First-principles data

Calculations on the Ta-Ni compound Ta$_{3}$Ni (space group Cmmm, #65) (under 8 GPa) with DFT (r2SCAN) yield a cell parameter a of 3.481 Å, a b-axis lattice constant of 4.270 Å, a unit-cell parameter c of 8.364 Å, a density ρ of 16.07 g cm⁻³, a mean distance to the closest neighbouring atom of 2.602 Å and a ⟨d⟩ from the Ni site to its 14 NNs of 2.823 Å.
Calculations on Ga$_{2}$GeNi$_{12}$Ta (space group I4/mmm, #139) with DFT (r2SCAN) yield a cell parameter a of 5.068 Å, a unit-cell parameter c of 14.08 Å, a density ρ of 10.08 g cm⁻³, a mean distance to the closest neighbouring atom of 2.486 Å, a shortest Ga–neighbor distance in the first coordination shell of 2.470 Å and a largest Ga–ligand distance in the first coordination shell of 2.543 Å.
With DFT (r2SCAN), we obtain for NbMo2SiC4 (space group P3m1) (P3m1 order with 20% unlike pairs) a cell parameter a of 3.232 Å, a unit-cell parameter c of 11.09 Å, a density ρ of 5.976 g cm⁻³ and a mean distance to the closest neighbouring atom of 1.982 Å.
With DFT (r2SCAN), we obtain for a sheet of InGa2TeSe2 a cell parameter a of 3.954 Å, a b-axis lattice constant of 20.57 Å, a mean distance to the closest neighbouring atom of 2.538 Å, a thickness t measured between outermost atomic centres of 5.323 Å, a shortest Te–neighbor distance in the first coordination shell of 2.635 Å and a largest Te–ligand distance in the first coordination shell of 2.801 Å.
Calculations on silver gold indium antimonide (AgAu$_{5}$In$_{4}$Sb$_{4}$) (space group P$\bar{1}$, #2) ((100) biaxial strain, ε = +0.5%) with DFT (r2SCAN) yield a cell parameter a of 6.844 Å, a b-axis lattice constant of 6.904 Å, a unit-cell parameter c of 8.276 Å, a density ρ of 9.975 g cm⁻³, a mean distance to the closest neighbouring atom of 2.754 Å and a shortest In–neighbor distance in the first coordination shell of 2.776 Å.
With DFT (r2SCAN), we obtain for Y2InGa2N5 (space group I4mm) a cell parameter a of 3.363 Å, a unit-cell parameter c of 22.07 Å, a density ρ of 6.678 g cm⁻³ and a mean distance to the closest neighbouring atom of 2.092 Å.
With DFT (r2SCAN), we obtain for the Nb-V compound NbV$_{5}$ (space group P$\bar{3}$m1, #164) (-2% axial strain in the [0001] direction) a cell parameter a of 4.344 Å, a unit-cell parameter c of 5.161 Å, a density ρ of 6.844 g cm⁻³, a mean distance to the closest neighbouring atom of 2.510 Å, a shortest Nb–neighbor distance in the first coordination shell of 2.580 Å and a largest Nb–ligand distance in the first coordination shell of 2.665 Å.
With DFT (r2SCAN), we obtain for magnesium cadmium zinc oxide (MgCdZn$_{5}$O$_{7}$) (space group R3m, #160) (under 2.5 GPa) a cell parameter a of 3.241 Å, a unit-cell parameter c of 56.43 Å, a density ρ of 5.586 g cm⁻³, a mean distance to the closest neighbouring atom of 1.968 Å, a shortest Cd–neighbor distance in the first coordination shell of 2.146 Å and a largest Cd–ligand distance in the first coordination shell of 2.193 Å.
Calculations on lead magnesium sulfide (Pb$_{3}$MgS$_{4}$) (space group P4/mmm, #123) ((001) biaxial strain, ε = +1%) with hybrid DFT (HSE06) yield a cell parameter a of 4.177 Å, a unit-cell parameter c of 11.54 Å, a density ρ of 6.383 g cm⁻³, a mean distance to the closest neighbouring atom of 2.730 Å, a shortest Mg–neighbor distance in the first coordination shell of 2.569 Å and a largest Mg–ligand distance in the first coordination shell of 2.954 Å.
With hybrid DFT (HSE06), we obtain for strontium tin telluride (Sr$_{3}$SnTe$_{4}$) (space group Pmm2, #25) a cell parameter a of 4.665 Å, a b-axis lattice constant of 13.30 Å, a unit-cell parameter c of 4.723 Å, a density ρ of 5.056 g cm⁻³, a mean distance to the closest neighbouring atom of 3.240 Å and a shortest Sn–neighbor distance in the first coordination shell of 3.071 Å.
Calculations on C$_{18}$H$_{10}$Cl$_{2}$O$_{2}$S$_{2}$ (space group P$\bar{1}$, #2) (under 2 GPa) with HSE06+D3 yield a cell parameter a of 3.698 Å, a b-axis lattice constant of 8.549 Å, a unit-cell parameter c of 11.01 Å, a density ρ of 1.887 g cm⁻³, a mean distance to the closest neighbouring atom of 1.262 Å and a shortest O–neighbor distance in the first coordination shell of 1.224 Å. As measured, C18H10Cl2O2S2 (P-1) has a = 3.861, b = 8.825, c = 11.232 Å (single crystal, 130 K, single-crystal X-ray diffraction, on the paper's own axes).
With hybrid DFT (HSE06), we obtain for cadmium zirconium oxide (CdZrO$_{3}$) (space group Pnma, #62) a cell parameter a of 5.686 Å, a b-axis lattice constant of 8.035 Å, a unit-cell parameter c of 5.530 Å, a density ρ of 6.615 g cm⁻³, a mean distance to the closest neighbouring atom of 2.132 Å and a shortest O–neighbor distance in the first coordination shell of 2.091 Å.
With HSE06+D3, we obtain for Lu2CCl2 (space group R-3m) (at 3 GPa) a cell parameter a of 3.565 Å, a unit-cell parameter c of 26.30 Å, a density ρ of 7.449 g cm⁻³, a mean distance to the closest neighbouring atom of 2.529 Å, a shortest Cl–neighbor distance in the first coordination shell of 2.678 Å and a largest Cl–ligand distance in the first coordination shell of 2.678 Å. As measured, Lu2CCl2 (3R, R-3m) at ambient pressure has a = 3.602, c = 27.16 Å.
Calculations on the Mn-Co-Ni compound Mn$_{4}$Co$_{3}$Ni (space group I4/mmm, #139) with DFT-PBEsol yield a cell parameter a of 4.001 Å, a unit-cell parameter c of 11.31 Å, a density ρ of 8.348 g cm⁻³ and a mean distance to the closest neighbouring atom of 2.445 Å.
With DFT (r2SCAN), we obtain for zinc gallium aluminum sulfide (ZnGaAlS$_{4}$) (space group I$\bar{4}$, #82) (under 2 GPa) a cell parameter a of 5.233 Å, a unit-cell parameter c of 10.28 Å, a density ρ of 3.424 g cm⁻³, a mean distance to the closest neighbouring atom of 2.262 Å, a shortest S–neighbor distance in the first coordination shell of 2.248 Å and a largest S–ligand distance in the first coordination shell of 2.322 Å.
Calculations on Sn2PSe2 (space group R-3m) (-1.6% uniaxial strain along [11-20]) with r2SCAN+D3(BJ) yield a cell parameter a of 3.863 Å, a unit-cell parameter c of 28.26 Å, a density ρ of 5.875 g cm⁻³, a mean distance to the closest neighbouring atom of 2.709 Å, a shortest Sn–neighbor distance in the first coordination shell of 2.701 Å and a largest Sn–ligand distance in the first coordination shell of 2.766 Å.
With hybrid DFT (HSE06), we obtain for Zn2HgS2Te (space group I-4m2) (at 6 GPa) a cell parameter a of 4.011 Å, a unit-cell parameter c of 17.00 Å, a density ρ of 6.352 g cm⁻³, a mean distance to the closest neighbouring atom of 2.394 Å, a shortest Zn–neighbor distance in the first coordination shell of 2.329 Å and a largest Zn–ligand distance in the first coordination shell of 2.547 Å.
With DFT (r2SCAN), we obtain for zirconium gallium carbide (Zr$_{3}$GaC) (space group Cmcm, #63) a cell parameter a of 3.421 Å, a b-axis lattice constant of 11.53 Å, a unit-cell parameter c of 9.038 Å, a density ρ of 6.621 g cm⁻³ and a mean distance to the closest neighbouring atom of 2.418 Å.
With DFT (r2SCAN), we obtain for Hf3Fe (space group Cmcm) a cell parameter a of 3.218 Å, a b-axis lattice constant of 10.82 Å, a unit-cell parameter c of 8.754 Å, a density ρ of 12.89 g cm⁻³, a mean distance to the closest neighbouring atom of 2.554 Å and a shortest Hf–neighbor distance in the first coordination shell of 2.541 Å.
With DFT (r2SCAN), we obtain for AgCa$_{2}$S$_{4}$Sb (space group P2/m, #10) a cell parameter a of 6.832 Å, a b-axis lattice constant of 4.006 Å, a unit-cell parameter c of 6.945 Å, a density ρ of 4.059 g cm⁻³ and a mean distance to the closest neighbouring atom of 2.789 Å.
Calculations on InLuSc$_{2}$Se$_{8}$Tl$_{4}$ (space group C2/m, #12) (under 0.5 GPa) with DFT (r2SCAN) yield a cell parameter a of 13.88 Å, a b-axis lattice constant of 8.009 Å, a unit-cell parameter c of 8.989 Å, a density ρ of 7.093 g cm⁻³, a mean distance to the closest neighbouring atom of 2.885 Å and a shortest Se–neighbor distance in the first coordination shell of 2.742 Å.
Calculations on magnesium manganese selenide (MgMnSe$_{2}$) (space group P$\bar{4}$m2, #115) with DFT-PBEsol yield a cell parameter a of 4.166 Å, a unit-cell parameter c of 5.828 Å, a density ρ of 3.895 g cm⁻³, a mean distance to the closest neighbouring atom of 2.528 Å, a shortest Mg–neighbor distance in the first coordination shell of 2.569 Å and a largest Mg–ligand distance in the first coordination shell of 2.569 Å.
With HSE06+D3, we obtain for tungsten molybdenum selenide (WMo$_{3}$Se$_{8}$) (space group P$\bar{6}$m2, #187) ((0001) biaxial strain, ε = -3%) a cell parameter a of 3.166 Å, a unit-cell parameter c of 26.52 Å, a density ρ of 7.960 g cm⁻³, a mean distance to the closest neighbouring atom of 2.490 Å, a shortest Mo–neighbor distance in the first coordination shell of 2.488 Å and a largest Mo–ligand distance in the first coordination shell of 2.488 Å.
Calculations on the La-Y-Pd-Pt compound La$_{2}$Y$_{3}$PdPt (space group P$\bar{1}$, #2) with DFT (r2SCAN) yield a cell parameter a of 6.650 Å, a b-axis lattice constant of 7.538 Å, a unit-cell parameter c of 8.778 Å, a density ρ of 7.032 g cm⁻³, a mean distance to the closest neighbouring atom of 2.923 Å and a shortest Y–neighbor distance in the first coordination shell of 2.847 Å.
Calculations on strontium magnesium tin selenide (SrMgSn$_{2}$Se$_{4}$) (space group Cmmm, #65) ((100) biaxial strain, ε = -1.5%) with DFT (r2SCAN) yield a cell parameter a of 8.523 Å, a b-axis lattice constant of 11.72 Å, a unit-cell parameter c of 4.148 Å, a density ρ of 5.332 g cm⁻³, a mean distance to the closest neighbouring atom of 2.873 Å and a shortest Sn–neighbor distance in the first coordination shell of 2.936 Å.
Calculations on beta′-MoO3 (space group P21/c) (at 1.5 GPa) with DFT (r2SCAN) yield a cell parameter a of 7.350 Å, a b-axis lattice constant of 7.356 Å, a unit-cell parameter c of 10.39 Å, a density ρ of 4.666 g cm⁻³, a mean distance to the closest neighbouring atom of 1.755 Å and a shortest Mo–neighbor distance in the first coordination shell of 1.737 Å. Experimentally, MoO3 (P21/c) has a = 7.425 Å (neutron powder diffraction, on the paper's own axes). Experimentally, MoO3 (orthorhombic, Pnma) at ambient pressure has a density of 4.69 g/cm³.
With hybrid DFT (HSE06), we obtain for KNaTlPO4 (space group I-4) a cell parameter a of 5.931 Å, a unit-cell parameter c of 7.398 Å, a density ρ of 4.613 g cm⁻³ and a mean distance to the closest neighbouring atom of 1.968 Å.
Calculations on BaSrAu3 (space group Amm2) (at 6 GPa) with DFT (r2SCAN) yield a cell parameter a of 4.632 Å, a b-axis lattice constant of 3.942 Å, a unit-cell parameter c of 28.54 Å, a density ρ of 10.40 g cm⁻³, a mean distance to the closest neighbouring atom of 2.942 Å and a shortest Au–neighbor distance in the first coordination shell of 2.664 Å.
Calculations on O$_{2}$Se (space group P4$_{2}$/mbc, #135) (under 3 GPa) with r2SCAN+D3(BJ) yield a cell parameter a of 8.019 Å, a unit-cell parameter c of 5.002 Å, a density ρ of 4.583 g cm⁻³, a mean distance to the closest neighbouring atom of 1.696 Å, a shortest Se–neighbor distance in the first coordination shell of 1.644 Å and a largest Se–ligand distance in the first coordination shell of 1.800 Å. Measurements on O2Se (selenolite, tetragonal, P42/mbc) at ambient pressure find a density of 4.161 g/cm³ (299 K, X-ray diffraction). Measurements on O2Se (tetragonal, P42/mbc) at ambient pressure find a = 8.364, c = 5.064 Å.
Calculations on hafnium cobalt nickel silicide (HfCo$_{2}$NiSi$_{5}$) (space group P3m1, #156) (+1.6% axial strain in the [0001] direction) with DFT (r2SCAN) yield a cell parameter a of 3.826 Å, a unit-cell parameter c of 9.851 Å, a density ρ of 6.588 g cm⁻³, a mean distance to the closest neighbouring atom of 2.315 Å, a shortest Si–neighbor distance in the first coordination shell of 2.243 Å and a largest Si–ligand distance in the first coordination shell of 2.940 Å.
Calculations on Ni4Al (space group I4/m) with DFT (r2SCAN) yield a cell parameter a of 5.528 Å, a unit-cell parameter c of 3.558 Å, a density ρ of 7.995 g cm⁻³ and a mean distance to the closest neighbouring atom of 2.441 Å.
Calculations on silver indium gallium selenide (Ag$_{3}$InGa$_{2}$Se$_{6}$) (space group C2/m, #12) (+1.5% axial strain in the [100] direction) with DFT (r2SCAN) yield a cell parameter a of 6.750 Å and a density ρ of 6.843 g cm⁻³.